With SG4, we obtain for CsYW2O8 in P-3m1 a calculated lowest direct band-gap energy E_dir of 4.732 eV.

With HSE06@PBE, we obtain for LaLuO3 (lanthanum lutetium oxide) in P3m1 a calculated lowest direct band-gap energy E_dir of 6.297 eV. When LaLuO3 (Pnma) is measured, the optical gap is 5.6 eV (at an unstated temperature, on a single crystal).

Calculations on BSe (boron monoselenide) in R-3m (pressure: 1 GPa) with r²SCAN+rVV10 yield a calculated lowest direct band-gap energy E_dir of 3.185 eV.

With DFT-PBEsol, we obtain for Pb2Se3Sr in P-3m1 a calculated lowest direct band-gap energy E_dir of 0.865 eV.

With DFT-HSE06, we obtain for AlIn2P3 in P3m1 a calculated lowest direct band-gap energy E_dir of 2.054 eV.

With DFT-HSE06, we obtain for AlGe2Sb in I-42d (+0.8% biaxial strain parallel to (001)) a calculated lowest direct band-gap energy E_dir of 0.799 eV, a strain energy per atom of 1.089 meV per atom and an avg. in-plane stress (+ = tension) of 0.815 GPa.

Calculations on RbIF in I4/mmm (on the lattice of CsIF) with DFT-HSE06 yield a calculated lowest direct band-gap energy E_dir of 2.858 eV.

Calculations on Mg2Be3S2Se3 in R3m with HISS yield a calculated lowest direct band-gap energy E_dir of 4.145 eV.